monoclinic CePbBa₂O₆ in P2₁/c, no. 14
functional: DFT-r2SCAN
ΔEf: -2.7 eV atom⁻¹

rhombohedral Ag₂Pt₇Ba₃ in R3̄m, no. 166
functional: DFT-r2SCAN
ΔEf: -0.7 eV atom⁻¹

orthorhombic AlNi₄La in Cmmm, no. 65
functional: DFT-r2SCAN
ΔEf: -0.4 eV atom⁻¹
measured: AlNi4La (alloy, P6/mmm): formation enthalpy = -283.2 kJ/mol (298.15 K, solution calorimetry in HCl)

Cs5AgO2Se in P4/mmm
functional: r2SCAN+rVV10
ΔEf: -1.2 eV atom⁻¹

orthorhombic Ru₂ThSiC in Cmcm, no. 63
functional: DFT-r2SCAN
ΔEf: -0.7 eV atom⁻¹

cubic Ta₄AlTe₈ in F4̄3m, no. 216
functional: r2SCAN+rVV10
ΔEf: -0.4 eV atom⁻¹

monoclinic Au₆Ge₂Bi in C2/m, no. 12
functional: DFT-r2SCAN
ΔEf: 0.1 eV atom⁻¹

triclinic AuAg₂TlF₈ in P1̄, no. 2
functional: DFT-r2SCAN
ΔEf: -1.5 eV atom⁻¹